Simulation summary

| formula | symmetry | case | method | calculated energy band gap [eV] | experiment |
|---|---|---|---|---|---|
| CsIF | I4/mmm | (110) surface, 9.3 Å film | HSE12 | 3.69 | - |
| KCdSbCl6 | P312 | - | N12-SX | 4.37 | - |
| Ca2RhF8 | C2/m | (001) surface, 4.2 Å film | hybrid DFT (HSE06) | 2.39 | - |
| LiBaP | P-6m2 | (11-20) surface, 8.7 Å film | DFT (r2SCAN) | 0.90 | - |
| YMn6Ge6 | P6/mmm | (10-11) surface, 7.7 Å film | DFT (LDA) | 0.00 | - |
| MnCr2TaO8 | - | thin film exposing the (010) face, about 10 Å thick (on the ordered crystal's own axes), with Se for the outermost O | hybrid DFT (HSE06) | 0.00 | - |
| elpasolite cesium sodium yttrium chloride | - | - | HSE06@PBE | 6.74 | - |
| Zn2ZrF8 | C2/m | - | DFT (r2SCAN) | 5.31 | - |
| ReFeP | Pnma | (010) surface, 7.5 Å film | hybrid DFT (HSE06) | 0.00 | - |
| K2CuCoH6 | - | thin film exposing the (11-20) face, about 11 Å thick (on the ordered crystal's own axes), with Br for the outermost H | DFT (r2SCAN) | 0.73 | - |
| Rb2OsO2F4 | C2/m | - | DFT (LDA) | 1.24 | - |
| CaAuBi2(101) surface | P4/nmm | 12.6 Å film | hybrid DFT (HSE06) | 0.00 | - |
| Fr2KAlCl6(110) surface | Fm-3m | 7.5 Å film | DFT (r2SCAN) | 4.79 | - |
| AuZn2Ga | P4/mmm | - | hybrid DFT (HSE06) | 0.00 | - |
| Ge2Si5C | I-4 | - | hybrid DFT (HSE06) | 0.86 | - |
| WSTe | Pm | - | sX-LDA | 0.95 | - |
| Cu3Ag3Sn2Sb2 | Pm | - | hybrid DFT (HSE06) | 0.00 | - |
| germanium phosphide | R3m | - | DFT (PBEsol) | 0.00 | GeP (C2/m): band gap = 0.9 eV |
| TiNb2Mo3 | Amm2 | (010) surface, 6.8 Å film | AM05 | 0.00 | - |
| CaMg2S3(10-10) surface | P-3m1 | 9.8 Å film | DFT (LDA) | 0.79 | - |
| BeAg2SnS4 | I-4 | - | hybrid DFT (HSE06) | 2.14 | - |
| Pu2AsP | P4/mmm | - | DFT (PBEsol) | 0.00 | - |
| tetragonal calcium titanate perovskite | - | - | hybrid DFT (HSE06) | 3.84 | CaTiO3 (perovskite, Pnma): band gap = 3.5 eV (approximate) |
| lanthanum indate(010) surface | P21/m | 4.1 Å film | HISS+SOC | 4.81 | - |